Computed values

Crystal & Space group & Case & measured & Functional & Remark & Result \\
\hline
Au3Sn6BiSb2 & C2/m, monoclinic & - & - & WC & - & N(E) within ~0.4 eV of E_F 0.472 states/eV per atom \\
wurtzite-stannite Cu2CdSiS4 & - & -1.5% [010] uniaxial strain & unstrained Cu2CdSiS4 (Pmn21): volume 19.24 Å³/atom (diffraction) & SevenNet-0 (machine-learned potential) & - & V/N 19.5 Å^3/atom \\
MgB2GeO6 & R-3, rhombohedral & - & - & HISS & - & computed E_g^dir 7.933 eV \\
ordered Ga0.5Al0.5As & Pmm2, orthorhombic & - & - & PET-OMAD-S (machine-learned potential) & - & compression modulus 65 GPa \\
3R-TaSe2 & - & under +4.5% shear between [1-100] and [11-20] & - & HSEsol & - & N(E) within ~0.2 eV of E_F 0.618 states/eV per atom; ⟨v_F⟩ 3.410 10⁵ m/s \\
AlZrCN & R3m & - & - & r2SCAN+rVV10 & doubtful: the gap is so narrow that the bands may be crossed or inverted & computed E_g^dir 1.637 eV \\
Cu2InAlS2Se2 & P1, triclinic & - & - & DFT (r2SCAN) & - & V/N 21.3 Å^3/atom \\
Ba2OsBiO6 & R-3 & at 6 GPa & - & DFT (PBEsol) & not the ground state & max. atomic spin moment m_s 1.477 μB \\
NaHSeO4 & I-4, tetragonal & - & - & DFT (PBEsol) & - & lowest optical-branch frequency at the BZ center (negative for an imaginary mode) -1111 cm^-1 \\
AgAlSSe & I212121 & - & - & SG4 & doubtful & hole conductivity effective mass (directional harmonic mean) 0.980 m_e \\
Zr3Pd4As4 & I-42m, tetragonal & - & - & r2SCAN+SOC & - & computed band-gap energy 0.60 eV \\
Ga3BAsSb2P & Pm, monoclinic & - & - & DFT (r2SCAN) & - & N(E) within ~0.2 eV of E_F 0.038 states/eV per atom \\